First-principles data

We ran DFT-LDA on YLaSi₂ (No. 38) and found that its density of states within about 0.2 eV of the Fermi level is 0.717 states/eV per atom and its mean Fermi velocity is 3.078 10⁵ m/s.
When In₂Ga₄As₃Sb₃ (No. 156) is calculated with GGA-PBEsol, the energy of formation is -0.2 eV/atom.
When Ni₈Ga (No. 139) is calculated with PET-OMat-S (machine-learned potential), the lowest optical phonon at the zone centre (negative if imaginary) is 161.4 cm⁻¹.
When Sc2Ga3AlN6 (Cmmm) is calculated with HSE06 hybrid DFT, the volume is 10 Å³/atom.
We ran GGA-PBEsol on LaSiAl (No. 194) (in the LaGaAl lattice) (remark: doubtful) and found that its density of states within about 0.2 eV of the Fermi level is 0.306 states/eV per atom and its Drude plasma energy (along c) is 1.831 eV. In experiments on unstrained LaSiAl (I41md), the plasma energy is 1.49 eV (single crystal, 295 K, infrared reflectivity).
When ordered Ba₀.₇₅Ca₀.₂₅Te (No. 65) ((001) plane strained biaxially by +2%) is calculated with HSE06 hybrid DFT, the calculated band gap is 2.3 eV.
We ran GGA-PBEsol on TaNiSi (F-43m) (+2% biaxial strain in the (001) plane, other dimensions held) and found that its density of states within about 0.2 eV of the Fermi level is 0.769 states/eV per atom, its mean Fermi velocity is 3.692 10⁵ m/s, its Drude plasma energy (mean over directions) is 4.576 eV, its Drude plasma energy (in the basal plane) is 4.552 eV, its Drude plasma energy (along c) is 4.625 eV and its resistivity times mean free path, ρλ (mean over directions) is 9.413 10⁻¹⁶ Ω m².
We ran HISS on La₇In (No. 225) and found that its lowest optical phonon at the zone centre (negative if imaginary) is -25.83 cm⁻¹.
When GaAlNP (No. 160) is calculated with GGA-PBEsol, the lowest optical phonon at the zone centre (negative if imaginary) is 115.2 cm⁻¹.
We ran Stillinger-Weber (force field) on ordered Zn₀.₂Cd₀.₈S₀.₂Se₀.₈ (No. 44) (applied [100]–[010] shear of +3%) (remark: without LO-TO splitting) and found that its top optical phonon is 411 cm-1.
We ran M11-L on La₃CaAu (No. 221) (in the Sr₃CaAu lattice) and found that its density of states within about 0.2 eV of the Fermi level is 2.843 states/eV per atom.
We ran GGA-PBEsol on TiPtPd₂ (No. 63) (in the TiPtNi₂ lattice) and found that its density of states within about 0.2 eV of the Fermi level is 0.334 states/eV per atom.
We ran PET-OMat-S+D3(BJ) (machine-learned potential) on ordered In₀.₂₅Ga₀.₂₅Al₀.₅P (No. 111) and found that its volume is 21 Å³/atom.
We ran r2SCAN meta-GGA on InAl₂P₂Sb (No. 119) and found that its calculated smallest direct gap is 1.349 eV.
We ran GGA-PBEsol on CsScCdBr6 (P312) (remark: without LO-TO splitting) and found that its top optical phonon is 253 cm-1.
When ordered Ag₂AuTa₀.₅Nb₀.₅S₄ (No. 115) is calculated with RS-DDH, the calculated band gap is 2.6 eV.
We ran r2SCAN meta-GGA on ordered CdPbS₀.₅Se₁.₅ (No. 156) and found that its energy of formation is -0.6 eV/atom.
We ran HSE06 hybrid DFT on RuRh (Pmmn) and found that its volume is 13 Å³/atom.
We ran rev-vdW-DF2 on NbRuGe (No. 187) and found that its elastic constant C13 is 94.15 GPa, its elastic constant C33 is 359.5 GPa, its elastic constant C44 is 61.53 GPa, its Poisson's ratio (Hill average) is 0.325, its longitudinal speed of sound in a polycrystal is 5.818 km/s and its transverse speed of sound in a polycrystal is 2.964 km/s.
When calcium bismuthide (No. 164) is calculated with PBE0, the calculated smallest direct gap is 1.385 eV.
We ran HSE06 hybrid DFT on cadmium(II) sulfide (No. 160) and found that its calculated band gap is 2.2 eV. As measured, CdS (wurtzite, P63mc) has a band gap of 2.45 eV.
When half-Heusler MnCoTe (+1.5% [111] uniaxial strain) is calculated with GGA-PBEsol (remark: without LO-TO splitting), the top optical phonon is 253 cm-1.
We ran r2SCAN+rVV10 on GeIn₂Te₄ (No. 160) and found that its volume is 30 Å³/atom.
When Pt₃TeS₂Se₃ (No. 8) is calculated with HSE06+D3(BJ), the volume is 19 Å³/atom.
We ran PET-MAD-S 1.6 (machine-learned potential) on magnesium indium sulfide (No. 111) and found that its bulk modulus is 39 GPa.
When Sn2SiC (P3m1) (+2% uniaxial strain along [0001], other dimensions held) is calculated with PET-OMat-S (machine-learned potential), the lowest optical phonon at the zone centre (negative if imaginary) is 66.91 cm⁻¹.
When Sc₂Si (No. 189) is calculated with HSE06 hybrid DFT, the density of states within about 0.2 eV of the Fermi level is 0.785 states/eV per atom.
When Ba₃As₂P (No. 189) is calculated with r2SCAN meta-GGA (remark: without LO-TO splitting), the top optical phonon is 410 cm-1.
When ZrTaSi (No. 129) is calculated with DFT-LDA (remark: doubtful: it includes the strain energy of another functional's geometry), the energy of formation is -0.7 eV/atom.
We ran TASK on CsK2RbAu2P2 (Pm) (-1% biaxial strain in the (001) plane) and found that its calculated smallest direct gap is 1.767 eV.
We ran GGA-PBEsol on lithium hafnate (No. 65) and found that its lowest optical phonon at the zone centre (negative if imaginary) is 213.1 cm⁻¹.
We ran GGA-PBEsol on PdTl₂F₆ (No. 225) (-1.5% [110] uniaxial strain) and found that its energy relative to the unstrained cell is 0.237 meV/atom and its uniaxial stress, positive in tension is -0.293 GPa.